With r2SCAN meta-GGA, we obtain for SrCa₂O₃ in P3̄m1, No. 164 an atomic volume of 15.0 A^3/atom.
Calculations on Ba₄Sr₄Ca₅ in I4/m, No. 87 with PET-OMAD-S (machine-learned potential) yield an atomic volume of 49.4 A^3/atom.
With DFT-LDA, we obtain for Na₂LiRhH₆ in Fm3̄m, No. 225 an atomic volume of 8.9 A^3/atom.
With rev-vdW-DF2, we obtain for ZrTiS₄ in P2/m, No. 10 an atomic volume of 20.7 A^3/atom.
Calculations on Cu₂BiSbS₂F₄ in Amm2, No. 38 with DFT (PBEsol) yield an atomic volume of 17.0 A^3/atom.
With CHGNet 0.3.0+D3(BJ) (machine-learned potential), we obtain for Ca2AsI in R-3m an atomic volume of 29.0 A^3/atom. When it is measured, the volume is 31.10 Å³/atom (diffraction).
Calculations on Au₃Ge₂ in P1̄, No. 2 with DFT (PBEsol) yield an atomic volume of 18.4 A^3/atom.
With EAM (force field), we obtain for hexagonal close-packed Al an atomic volume of 17.0 A^3/atom. In the lab, Al (Fm-3m) shows a volume of 16.41 Å³/atom (diffraction).
Calculations on NaCuF₃ in Pnma, No. 62 with PET-OMat-S (machine-learned potential) yield an atomic volume of 12.2 A^3/atom.
With MACE-MPA-0 (machine-learned potential), we obtain for LuVO4 in P2/c an atomic volume of 11.3 A^3/atom. Measurements on LuVO4 (I41/amd) find a volume of 12.80 Å³/atom (298 K, diffraction).
With DFT (PBEsol), we obtain for NbNi₂Al in P4/mmm, No. 123 an atomic volume of 12.7 A^3/atom.
With MACE-MPA-0 (machine-learned potential), we obtain for B2CS in I-42d an atomic volume of 9.2 A^3/atom.
Calculations on Cd2ZnSeSTe in Cm with Stillinger-Weber (force field) yield an atomic volume of 26.7 A^3/atom.
Calculations on Ni₃AgCu₄ in Pmm2, No. 25 with r²SCAN+rVV10 yield an atomic volume of 11.6 A^3/atom.
Calculations on Ge in I4/mmm with AM05 yield an atomic volume of 18.2 A^3/atom. Experimentally, Ge (Fd-3m) has a volume of 22.63 Å³/atom (diffraction).
Calculations on Cu₂Sn₃ in P6₃/mmc, No. 194 with r2SCAN meta-GGA yield an atomic volume of 20.7 A^3/atom.
Calculations on AuCuAgIn₄ in P1, No. 1 with r2SCAN meta-GGA yield an atomic volume of 21.3 A^3/atom.
Calculations on Ni₄Mn₃Fe in I4/mmm, No. 139 with r²SCAN+rVV10 (remark: doubtful: it relaxed to a cell whose proportions differ from the given one's by over 8%) yield an atomic volume of 12.1 A^3/atom.
With r2SCAN meta-GGA, we obtain for Cu₂ReCo₃Si₃ in Amm2, No. 38 an atomic volume of 11.4 A^3/atom.
With r2SCAN meta-GGA, we obtain for TiVO4 in P21/m an atomic volume of 15.7 A^3/atom.
Calculations on KCuTe in P-6m2 with DFT (PBEsol) yield an atomic volume of 28.0 A^3/atom. Measurements on KCuTe (P63/mmc) find a volume of 28.57 Å³/atom (diffraction).
With PET-OMAD-S (machine-learned potential), we obtain for HfTiV₁₀ in C2/m, No. 12 an atomic volume of 13.9 A^3/atom.
Calculations on La3Ga6SiGe5 in R3 with r2SCAN meta-GGA yield an atomic volume of 22.6 A^3/atom.
Calculations on OsO2BrCl in Fmm2 with r²SCAN+D3(BJ) yield an atomic volume of 19.8 A^3/atom.
Calculations on TlCuHfS₃ in Cmcm, No. 63 with PET-OMAD-S (machine-learned potential) yield an atomic volume of 20.4 A^3/atom.
Calculations on Cs₂HgClBr₃ in Immm, No. 71 with PET-OMAD-S+D3(BJ) (machine-learned potential) yield an atomic volume of 35.2 A^3/atom.
Calculations on Sc₂Ni₆Si in C2/m, No. 12 with r2SCAN meta-GGA yield an atomic volume of 12.8 A^3/atom.
Calculations on Mg₂CdSc₆In₃ in C2/m, No. 12 with BEEF-vdW yield an atomic volume of 22.7 A^3/atom.
Calculations on Tl₂ZnSnS₄ in C2, No. 5 with HSE06 hybrid DFT yield an atomic volume of 27.6 A^3/atom.
Calculations on MgSc₂Se in R3̄m, No. 166 with DFT (PBEsol) yield an atomic volume of 22.3 A^3/atom.
Calculations on Sc₄Ni₆SnGe₃ in Pm, No. 6 with MACE-MPA-0 (machine-learned potential) yield an atomic volume of 15.6 A^3/atom.
Calculations on V₂CoNiSi₂ in R3̄m, No. 166 with r2SCAN meta-GGA yield an atomic volume of 13.5 A^3/atom.